ordered GeS0.5Te0.5 in Cm, Al_Ge defect (site 1 of 2), sublattice concentration 1/18 | PET-OMat-S (machine-learned potential) | substitutional energy: -0.58 eV
ZnBi(001) surface in Pbca, t_film = 8.3 Å | revPBE+D3(BJ) | electron affinity: 3.82 eV
W3Ge2Si4 in C2/m | GGA-PBE (remark: doubtful) | density of electronic states g(E) within roughly 0.2 eV on either side of the Fermi level: 0.117 states/eV per atom
Sc5AlN6 in C2/m, O_N defect (next to 6 Sc), sublattice concentration 1/12 | SevenNet-0 (machine-learned potential) | substitutional energy: -3.11 eV
CSi3 in P3m1, neutral Si vacancy (next to 1 C), 36-atom cell | LDA | density of electronic states g(E) within roughly 0.4 eV on either side of the Fermi level: 0.130 states/eV per atom
tetragonal PbTiO3 in P4mm | r²SCAN | average volume per atom: 13.2 Å³ per atom [expt.: volume 12.62 Å³/atom (298 K, diffraction)]
hexagonal Laves phase YOs2(10-10) surface, t_film = 9.1 Å | r²SCAN | surface energy σ: 2.27 J m-2
Ga8Se7S in Cm, sheet, 1 layer | HSE06@PBE (remark: doubtful) | E_vac − E_VBM: 6.37 eV
In2GaAl2As5 in Cm, (010) surface, 8.3 Å film | HSE06@PBE | calculated lowest direct bandgap: 1.926 eV
SnGe2SeTe2 in Cm, P substituting for Te (site 1 of 2), 1 in 8 | r²SCAN | substitutional energy: 0.71 eV
ordered Si0.75Ge0.25O2 in C2, neutral V_Si defect (site 2 of 2), pure-element reservoirs, 24-atom supercell | RPBE (remark: doubtful: it includes the strain energy of another functional's geometry) | formation energy: 14.86 eV
IrPd2Ni3Si3 in Amm2 | r2SCAN+rVV10 (remark: doubtful: it includes the strain energy of another functional's geometry) | formation energy per atom: -0.60 eV atom⁻¹